First-principles data

compound & symmetry & system & method & remark & result & experimental value \\
\hline
AgCl$_{3}$K & No. 15 & rubidium substituting for potassium, on 1 of 6 sublattice sites & HISS & doubtful: the cells may differ in a second way, such as a distortion that only some of them made, so their differences needn't come from the stated change & computed widest gap near the Fermi level 3.649 eV; computed gap between filled and empty levels 0.880 eV & - \\
ZrGeO4 & I41/amd & - & HSEsol & - & computed widest gap near the Fermi level 6.261 eV; computed gap between filled and empty levels 6.261 eV & - \\
Al$_{2}$CdO$_{6}$Sn & No. 146 & neutral aluminum-site vacancy (site 1 of 2), supercell of 40 atoms & HSE & - & computed widest gap near the Fermi level 1.995 eV; computed gap between filled and empty levels 1.262 eV; net spin moment of the cell 3 μB; largest spin moment on one atom 0.575 μB & - \\
chalcopyrite P$_{2}$SnZn & No. 122 & cobalt substituting for tin, on 1 of 8 sublattice sites & HSE12 & doubtful & computed widest gap near the Fermi level 1.002 eV & undoped P2SnZn (chalcopyrite, I-42d): band gap 1.45 eV \\
N$_{3}$Sc$_{2}$Y & No. 63 & - & HSE & - & computed widest gap near the Fermi level 1.528 eV; computed gap between filled and empty levels 1.528 eV & - \\
ordered GeS$_{0.25}$Se$_{0.75}$ & No. 7 & - & HSE & - & computed widest gap near the Fermi level 1.475 eV; computed gap between filled and empty levels 1.475 eV & GeS0.25Se0.75 (alloy, Pnma): band gap 1.27 eV (nanostructure, diffuse reflectance) \\
Br$_{6}$LiNaSn$_{2}$ & No. 146 & lead substituting for tin (site 1 of 2), on 1 of 6 sublattice sites & HSE & - & computed widest gap near the Fermi level 3.402 eV; computed gap between filled and empty levels 3.402 eV & - \\
ilmenite-type CdO$_{3}$Sn & - & hafnium substituting for cadmium, on 1 of 8 sublattice sites & GGA-PBEsol & - & computed widest gap near the Fermi level 0.971 eV; computed gap between filled and empty levels 0.000 eV & undoped CdO3Sn (ilmenite, R-3): band gap 3.07 eV \\
BrCoTe & No. 8 & neutral cobalt-site vacancy, supercell of 36 atoms & evGW0@r2SCAN & - & computed widest gap near the Fermi level 0.750 eV; computed gap between filled and empty levels 0.750 eV & - \\
SnS & P21/m & neutral O interstitial, 32-atom cell & LDA & - & computed widest gap near the Fermi level 0.592 eV; computed gap between filled and empty levels 0.592 eV & undoped SnS (orthorhombic, Pnma): band gap 1.08 eV (single crystal, 300 K, indirect, optical absorption) \\
As$_{2}$Ge$_{2}$Te$_{5}$ & No. 164 & bismuth substituting for arsenic, on 1 of 8 sublattice sites & r2SCANh & - & computed widest gap near the Fermi level 0.624 eV; computed gap between filled and empty levels 0.624 eV & - \\
AgLa$_{3}$S$_{7}$Sn & No. 173 & iodine substituting for sulfur (site 3 of 3), on 1 of 28 sublattice sites & HSE & - & computed widest gap near the Fermi level 1.952 eV; computed gap between filled and empty levels 0.643 eV; net spin moment of the cell 1 μB; largest spin moment on one atom 0.189 μB & - \\
elpasolite-type F$_{6}$FeK$_{2}$Li & - & neutral lithium interstitial, supercell of 30 atoms & HSE & doubtful: the run may have ended in a false, metastable or unconverged electronic or spin state & computed widest gap near the Fermi level 3.355 eV; computed gap between filled and empty levels 0.000 eV; largest spin moment on one atom 4.241 μB & - \\
BaBiHgRb & No. 216 & neutral antisite barium on the rubidium sublattice, supercell of 32 atoms & SOGGA11 & - & computed widest gap near the Fermi level 1.127 eV; computed gap between filled and empty levels 0.000 eV & - \\
delafossite AgAlO$_{2}$ & No. 166 & cobalt substituting for silver, on 1 of 7 sublattice sites & HSEsol & - & computed widest gap near the Fermi level 1.964 eV; computed gap between filled and empty levels 1.964 eV; net spin moment of the cell 2 μB; largest spin moment on one atom 2.084 μB & undoped AgAlO2 (3-layer polytype, R-3m): band gap 3.2 eV (powder, diffuse reflectance) \\
CuAl3As2Se2 & P-4m2 & - & r²SCAN & - & computed widest gap near the Fermi level 1.397 eV; computed gap between filled and empty levels 1.397 eV & - \\
ordered GaAs$_{0.125}$Sb$_{0.875}$ & No. 3 & neutral antisite antimony on the gallium sublattice (site 2 of 4), supercell of 32 atoms & HSEsol & - & computed widest gap near the Fermi level 0.337 eV; computed gap between filled and empty levels 0.000 eV & - \\
scheelite-type CaO$_{4}$W & - & - & DD-r2SCANH & - & computed widest gap near the Fermi level 6.994 eV; computed gap between filled and empty levels 6.994 eV & - \\
orthorhombic CaGeO$_{3}$ perovskite & - & selenium substituting for oxygen (4-fold site), on 1 of 24 sublattice sites & B1WC & - & computed widest gap near the Fermi level 2.493 eV; computed gap between filled and empty levels 2.493 eV & - \\
Cl$_{6}$Hg$_{3}$Se$_{2}$Zr & No. 14 & - & M06-SX & - & computed widest gap near the Fermi level 4.250 eV; computed gap between filled and empty levels 4.250 eV & - \\
O$_{11}$Sr$_{4}$Zr$_{4}$ & No. 1 & neutral zirconium-site vacancy (site 3 of 4), supercell of 38 atoms & vdW-DF3-opt2 & - & computed widest gap near the Fermi level 3.645 eV; computed gap between filled and empty levels 3.645 eV & - \\
Ga$_{2}$InP$_{3}$ & No. 6 & selenium substituting for phosphorus (site 6 of 6), on 1 of 12 sublattice sites & LDA & - & computed widest gap near the Fermi level 0.774 eV; computed gap between filled and empty levels 0.000 eV & - \\
RaIn2P2 & P63/mmc & Pb substituting for In, 1 in 12 & CAM-B3LYP & - & computed widest gap near the Fermi level 0.350 eV; computed gap between filled and empty levels 0.000 eV & - \\
H$_{6}$LiNaSi & No. 149 & - & evGW@r2SCAN & - & computed widest gap near the Fermi level 5.746 eV; computed gap between filled and empty levels 5.746 eV & - \\
W2STe3 & P-3m1 & Cr substituting for W (next to 6 Te), 1 in 12 & B3PW91 & - & computed widest gap near the Fermi level 0.916 eV; computed gap between filled and empty levels 0.916 eV & - \\
CdHg5S6 & P1 & neutral Hg-on-S antisite (next to 2 Hg), 24-atom cell & HSE06+D3(BJ) & - & computed widest gap near the Fermi level 0.891 eV; computed gap between filled and empty levels 0.891 eV & - \\
AgC$_{4}$NH$_{3}$I & No. 2 & neutral iodine-site vacancy, supercell of 60 atoms & r2SCANh & - & computed widest gap near the Fermi level 2.364 eV; net spin moment of the cell 1 μB; largest spin moment on one atom 0.066 μB & undoped AgC4NH3I (P-1): optical gap 2.92 eV (powder, diffuse reflectance) \\
MgO$_{3}$Si post-perovskite & No. 63 & selenium substituting for silicon, 8.33% Se doping & HSE & - & computed widest gap near the Fermi level 4.281 eV; computed gap between filled and empty levels 4.281 eV & undoped MgO3Si (enstatite, Pbca): band gap 8.8 eV (300 K, normal-incidence specular reflectance) \\
Lu$_{2}$O$_{4}$Sr & No. 63 & neutral krypton interstitial, supercell of 28 atoms & SCAN0 & - & computed widest gap near the Fermi level 4.782 eV; computed gap between filled and empty levels 4.782 eV & - \\
Cd8SSeTe6 & Cm, #8 & - & GGA-PBEsol & - & computed widest gap near the Fermi level 0.247 eV; computed gap between filled and empty levels 0.247 eV & - \\
MnPbTeO6 & P312 & - & DSH & not the ground state & computed widest gap near the Fermi level 2.474 eV; computed gap between filled and empty levels 2.474 eV; largest spin moment on one atom 3.020 μB & - \\
ordered ZnSe$_{0.2}$Te$_{0.8}$ & No. 119 & aluminum substituting for zinc (site 2 of 3), on 1 of 15 sublattice sites & BEEF-vdW & - & computed widest gap near the Fermi level 0.844 eV; computed gap between filled and empty levels 0.000 eV & - \\